Fe5B2N2F10 (P21, monoclinic)
functional: r²SCAN+U
average volume per atom: 11.8 Å^3/atom

AlNb2Ti (P42/mmc, tetragonal)
functional: r2SCAN
average volume per atom: 17.2 Å^3/atom

Pt3NiO6 (Cmmm, orthorhombic)
functional: r²SCAN+U
average volume per atom: 11.2 Å^3/atom

Ga2Bi2Te5 (P-3m1, trigonal)
functional: rev-vdW-DF2
average volume per atom: 33.3 Å^3/atom

In4BaTe7 (Pmn21, orthorhombic)
functional: r²SCAN+rVV10
average volume per atom: 37.2 Å^3/atom

Mg2ZnF6 (Pnnm)
functional: r2SCAN
average volume per atom: 11.1 Å^3/atom

WMoS4 (P-6m2)
functional: HSE06+D3
average volume per atom: 16.8 Å^3/atom

aluminum oxyfluoride (Cmcm, orthorhombic)
functional: r2SCAN
average volume per atom: 10.4 Å^3/atom

Sn2BaTeSe2 (P-3m1, trigonal)
functional: r²SCAN+rVV10
average volume per atom: 31.7 Å^3/atom

BaLiSb (P63/mmc, hexagonal)
functional: r²SCAN+rVV10
average volume per atom: 31.6 Å^3/atom
experiment: volume 31.22 Å³/atom (293 K, diffraction)

WMg4O5 (R-3m, rhombohedral)
functional: r²SCAN+U
average volume per atom: 9.4 Å^3/atom

BiCs3Te3 (Pnma, orthorhombic)
functional: r²SCAN+rVV10
average volume per atom: 52.4 Å^3/atom